Ni-Ag-Cu-Sn compound Ni3Ag2CuSn2 (Pmm2) by MACE-MPA-0 (machine-learned potential) (remark: doubtful: it relaxed to a cell whose proportions differ from the given one's by over 8%; without LO-TO splitting) -> highest zone-center phonon frequency 198 cm⁻¹
tin oxide (SnO2) (P42/nmc) by PET-OMat-S (machine-learned potential) -> volume 11.9 Å³ per atom [lab value: SnO2 (P42/mnm): volume = 11.92 Å³/atom (diffraction)]
TiSi5C6 (P3m1) by mBJ -> theoretical band gap 1.46 eV
PtNiGeSi (P21) by PBE -> volume 14.4 Å³ per atom